Ga2B3N5 in Cm, -1.5% biaxial strain in the (010) plane / evGW0@PBEsol / theoretical band-gap energy 4.40 eV
rhombohedral SbNiF6 in R-3, No. 148, at 6 GPa / TM / theoretical band-gap energy 0.00 eV
monoclinic Ag2SiSe3 in Cc, No. 9 / DFT (LDA) / theoretical band-gap energy 0.31 eV
tetragonal YbFe2Ge2 in I4/mmm, No. 139, spins ferromagnetic / BLYP (remark: 4f levels left out) / theoretical band-gap energy 0.00 eV; vs observed: YbFe2Ge2 (I4/mmm): band gap = 0 eV (a metal, no gap)
In6P3BiSb2 in P3m1 / TASK / theoretical band-gap energy 0.00 eV
tetragonal Al2LaSi2 in P4/mmm, No. 123 / DFT-HSE06 / theoretical band-gap energy 0.00 eV
orthorhombic Ga4AlB3As8 in Pmm2, No. 25 / r²SCAN0 / theoretical band-gap energy 1.85 eV
rutile HfO2 in P4_2/mnm, No. 136 / HSEsol / theoretical band-gap energy 5.50 eV; vs observed: HfO2 (monoclinic, P21/c): band gap = 6.0 eV (approximate)
InSbSe3 in Cc / DFT-PBEsol / theoretical band-gap energy 0.65 eV; vs observed: InSbSe3 (α, orthorhombic): band gap = 1.1 eV
orthorhombic MgGa2SnN4 in Fmm2, No. 42 / r²SCANh / theoretical band-gap energy 2.35 eV
rhombohedral NiCu5 in R32, No. 155 / OFR2 / theoretical band-gap energy 0.00 eV
monoclinic Au2GeSe3 in Cc, No. 9 / DFT (LDA) / theoretical band-gap energy 0.68 eV
Ti2PtSiGe in Cmmm / HISS+SOC / theoretical band-gap energy 0.00 eV
monoclinic W3Se3S2Te in Cm, No. 8, +2.25% shear strain between [100] and [010] / r²SCANh / theoretical band-gap energy 1.40 eV
rhombohedral Ta3In2Te6 in R32, No. 155, on the lattice of Ta3In2Se6 / DFT-HSE06 / theoretical band-gap energy 0.00 eV
tetragonal Fe5Pt4 in I4/mmm, No. 139, spins ferromagnetic / DFT-r2SCAN / theoretical band-gap energy 0.00 eV
orthorhombic Ga2HfO5 in Cmcm, No. 63 / DFT-HSE06 / theoretical band-gap energy 5.20 eV
Pd2CuGe in Fm-3m / DFT-r2SCAN / theoretical band-gap energy 0.00 eV
trigonal TiSn2NbSe8 in P3m1, No. 156, -3% biaxial strain in the (0001) plane / M06-SX / theoretical band-gap energy 0.00 eV
bismuthinite (Bi2S3) / rev-vdW-DF2 / theoretical band-gap energy 1.21 eV; vs observed: band gap = 1.3 eV (298 K)
CuAg3Mo2Te8 in F222 / r²SCAN+rVV10 (remark: doubtful: the gap is so narrow that the bands may be crossed or inverted) / theoretical band-gap energy 0.12 eV
wurtzite ZnSe in P63mc, -2.25% uniaxial strain along [1-100], other dimensions held / HISS / theoretical band-gap energy 2.93 eV; vs observed: unstrained ZnSe (wurtzite, P63mc): band gap = 2.8 eV (0 K, direct)
orthorhombic TaMnIrNi in Pmmm, No. 47 / HSE03 / theoretical band-gap energy 0.00 eV
tetragonal TiCo3Al2 in P4/mmm, No. 123 / BLYP / theoretical band-gap energy 0.00 eV